DFT results

At the PBEsol level, L12 TiAl₃ (remark: without LO-TO splitting) shows a highest zone-center phonon frequency of 352 cm-1.

According to r2SCAN, ThO₂ [No. 225] (under 3 GPa pressure) (remark: without LO-TO splitting) has a highest zone-center phonon frequency of 461 cm-1. Measurements on ThO2 (Fm-3m) find a highest zone-centre phonon of 466 cm⁻¹ (by Raman spectroscopy, on a single crystal).

At the PBEsol level, Y₄In₃GaSe₂ [No. 6] ([010] axis strained uniaxially by +2.4%) (remark: without LO-TO splitting) shows a highest zone-center phonon frequency of 226 cm-1.

At the PBEsol level, SrMgS₂O₈ [No. 148] (biaxial ε∥ = +3%, (0001) plane) (remark: without LO-TO splitting) shows a highest zone-center phonon frequency of 1146 cm-1.

According to LDA, Sr₃Se₂Te [No. 164] (remark: without LO-TO splitting) has a highest zone-center phonon frequency of 180 cm-1.

According to PET-OMat-S (machine-learned potential), V₃TiRh₂ [No. 99] (remark: without LO-TO splitting) has a highest zone-center phonon frequency of 335 cm-1.

At the HSE06 level, Ta₄AlW₅ [No. 123] (remark: without LO-TO splitting) shows a highest zone-center phonon frequency of 351 cm-1.

At the PBEsol level, Fr₂NbSeCl₅ [No. 107] (remark: without LO-TO splitting) shows a highest zone-center phonon frequency of 335 cm-1.

At the MACE-MPA-0 (machine-learned potential) level, YP5 [P21/m] (+1.6% uniaxial strain along [010]) (remark: without LO-TO splitting) shows a highest zone-center phonon frequency of 365 cm-1.

At the PBEsol level, Mg₂HgZn₂Se₅ [No. 119] (under 1.5 GPa pressure) (remark: without LO-TO splitting) shows a highest zone-center phonon frequency of 338 cm-1.

According to MACE-MPA-0 (machine-learned potential), BaNbNiAs₂ [No. 119] (remark: without LO-TO splitting) has a highest zone-center phonon frequency of 220 cm-1.

According to r2SCAN, MoAs₂ [No. 194] (remark: without LO-TO splitting) has a highest zone-center phonon frequency of 365 cm-1.